First-principles data

CsBe2BO3F2 in R32 by DFT-PBE → volume 14 Å3/atom [measured: volume = 13.58 Å³/atom (293 K, diffraction)]